Simulation summary

PtSnS4 (space group P2/m, monoclinic), +0.5% biaxial strain in the (100) plane by PET-OMat-S+D3(BJ) (machine-learned potential) -> V/N 20 A^3/atom
Zr2SeTe3 (space group P3m1, trigonal) by rVV10 -> V/N 30 A^3/atom
CoLaF6 (space group P42/mcm, tetragonal) by PBE+U -> V/N 14 A^3/atom
Al4As3Sb (space group Pmm2), -0.8% biaxial strain in the (100) plane by PET-MAD-S 1.6 (machine-learned potential) -> V/N 24 A^3/atom
NiPt3Si4 (space group Pm, monoclinic) by MACE-MPA-0 (machine-learned potential) -> V/N 14 A^3/atom
orthorhombic barium metatitanate, -1.2% biaxial strain in the (100) plane by SevenNet-l3i5 (machine-learned potential) -> V/N 13 A^3/atom; vs expt.: unstrained BaTiO3 (Amm2): volume 12.85 Å³/atom (diffraction)
Pd2HoCa (space group Fm-3m, cubic), -1.5% biaxial strain in the (001) plane by PET-OMat-S (machine-learned potential) (remark: not the ground state) -> V/N 21 A^3/atom
MoHfN2 (space group P-3m1, trigonal) by PBEsol -> V/N 11 A^3/atom
CsCl-type MnHg (space group Pm-3m), -1.5% biaxial strain in the (111) plane by MACE-MPA-0 (machine-learned potential) -> V/N 18 A^3/atom; vs expt.: unstrained MnHg (Pm-3m): volume 18.38 Å³/atom (diffraction)
Ir3Te5Se (space group Cm), -0.8% biaxial strain in the (010) plane by LAK -> V/N 24 A^3/atom
LiAlS2 (space group P3m1) by PBEsol -> V/N 20 A^3/atom
lead zirconate titanate 50/50 (Pb2ZrTiO6) (space group P4mm, tetragonal), -1.2% biaxial strain in the (100) plane by CHGNet 0.3.0 (machine-learned potential) -> V/N 14 A^3/atom